Calculated properties

wolframite-type MgWO4 (P2/c, no. 13); hybrid DFT (HSE06); computed energy band gap: 4.9 eV; vs observed: band gap = 4.06 eV (wolframite, direct, optical absorption)
TaW5 (Cmmm, no. 65), at 1.5 GPa; CHGNet 0.3.0 (machine-learned potential) (remark: without LO-TO splitting); highest phonon wavenumber at q = 0 (without LO–TO splitting): 127 cm^-1
MgYNO (Pmc2_1, no. 26); DFT (r2SCAN); wavenumber of the lowest-lying optical phonon at the Brillouin zone centre (negative if imaginary): 111.0 cm^-1; ⟨ε∞⟩: 4.568; static refractive index n(0) averaged over directions: 2.137
YFe2SiGe (I4mm, no. 107); hybrid DFT (HSE06) (remark: doubtful: it relaxed to a cell whose proportions differ from the given one's by over 8%); net magnetization: 1.1 μB per atom
Cd4Zn3S6Se (R3m, no. 160); Stillinger-Weber (force field); elastic stiffness constant C44: 33.34 GPa; VRH Poisson's ratio: 0.281; aggregate compressional wave velocity VP: 5.119 km/s; vt (polycrystal): 2.824 km/s; Debye temperature (elastic): 329.9 K
NbMoPd (P4/nmm, no. 129), +2% biaxial strain in the (001) plane; DFT (r2SCAN); ε⊥ (normal to the (001) plane): -1.891 %
RhPt (Pm-3m); hybrid DFT (HSE06); volume per atom: 15 Å^3/atom
SnCl2 (C2/m, no. 12), +1.2% biaxial strain in the (100) plane; DD-RSH-CAM; computed energy band gap: 3.3 eV; vs observed: unstrained SnCl2 (Pnma): band gap = 3.9 eV
ordered Mg0.5Zn0.5Te (Pmc2_1, no. 26), +2.4% biaxial strain in the (100) plane; hybrid DFT (HSE06); computed energy band gap: 2.3 eV
white tin (Sn), -0.5% uniaxial strain along [001]; hybrid DFT (HSE06); volume per atom: 27 Å^3/atom; vs observed: unstrained Sn (I41/amd): volume = 27.05 Å³/atom (diffraction)
ordered PbGe0.5Sn0.5 (R-3m, no. 166); PET-MAD-S 1.6 (machine-learned potential) (remark: without LO-TO splitting); highest phonon wavenumber at q = 0 (without LO–TO splitting): 238 cm^-1
CaNiGe (P4/nmm, no. 129); MACE-MPA-0 (machine-learned potential); volume per atom: 20 Å^3/atom